Calculated properties

monoclinic KCr₃S₅ (C2/m, no. 12) by DFT (PBE) → largest atom-resolved magnetic moment 2.65 μB, magnetic polarization J 0.00 T, energy gain of the FM state over the most stable alternative spin configuration -47 meV per magnetic atom
D03 Fe₃Be (Fm-3m, no. 225) by r2SCAN meta-GGA → total magnetic moment per atom 1.9 μB/atom
rocksalt AgBr by r2SCAN meta-GGA → cell volume per atom 24 A^3/atom; vs measured: volume = 24.04 Å³/atom (diffraction)
triclinic Sb₃(C₂O₄)₂Cl₅ (P1, no. 1) by r2SCAN+D4 → cell volume per atom 19 A^3/atom
monoclinic MgBe₂H₆ (C2/c, no. 15) by r2SCAN meta-GGA → calculated density 1.03 g/cm3, E_compound − E_competing phases 17 meV atom⁻¹, E_coh 2.72 eV/atom
tetragonal Tl₂PdCl₄ (P4/mmm, no. 123) by r2SCAN meta-GGA → formation energy per atom -1.0 eV/atom
hexagonal Hf₈Ni₂Al₉ (P-6m2, no. 187) by r2SCAN meta-GGA → calculated density 9.09 g/cm3, E_compound − E_competing phases 19 meV atom⁻¹, E_coh 5.39 eV/atom, electronic density of states at the Fermi level N(E_F) 0.51 per eV per atom
monoclinic LiMn₂Ti₃O₈ (C2/m, no. 12) by r2SCAN+U → cell volume per atom 11 A^3/atom
hexagonal SrRh₃Be₂ (P6/mmm, no. 191) by r2SCAN meta-GGA → total magnetic moment per atom 0.0 μB/atom
cubic CdMn₃O₄ (P-43m, no. 215) by r2SCAN+U → cell volume per atom 14 A^3/atom
tetragonal Th₆RuSi₂ (I4/mcm, no. 140) by r2SCAN meta-GGA → total magnetic moment per atom 0.0 μB/atom
cubic Rb₂TcBr₆ (Fm-3m, no. 225) by HSE06 hybrid DFT → calculated band-gap energy 2.6 eV
tetragonal LiAgGa₂Te₄ (I-4, no. 82) by r2SCAN+rVV10 → calculated density 5.34 g/cm3, E_compound − E_competing phases 0 meV atom⁻¹, E_coh 3.12 eV/atom
hexagonal BiTeCl (P6₃mc, no. 186) by r2SCAN+rVV10 → total magnetic moment per atom 0.0 μB/atom
orthorhombic Cs₂CuSb (Cmcm, no. 63) by HSE06 hybrid DFT → calculated min. direct gap 1.98 eV
monoclinic Sc₂V₂O₇ (C2/m, no. 12) by r2SCAN+U (remark: the magnetic order is undecided) → total magnetic moment per atom 0.2 μB/atom